Simulation summary

PtAu2Cu9 [P-3m1]; PBEsol; mean atomic volume: 12.6 Å³ per atom
cubic CdNi2O4 [Fd-3m]; PBEsol; mean atomic volume: 10.8 Å³ per atom
monoclinic VMoNi4 [C2/m]; PET-OMat-S (machine-learned potential); mean atomic volume: 11.8 Å³ per atom
orthorhombic ZnCdAs4 [F222]; PET-OMat-S (machine-learned potential); mean atomic volume: 24.4 Å³ per atom
rock salt yttrium nitride [Fm-3m]; PBEsol; mean atomic volume: 14.3 Å³ per atom [observed: volume = 14.50 Å³/atom (diffraction)]
NbOI2 [C2]; PBE+D3(BJ); mean atomic volume: 26.7 Å³ per atom
rock-salt TiC [Fm-3m]; GFN1-xTB (tight binding); mean atomic volume: 9.8 Å³ per atom [observed: volume = 10.13 Å³/atom (diffraction)]
cubic Li8SO3 [Pm-3m]; PBE; mean atomic volume: 10.0 Å³ per atom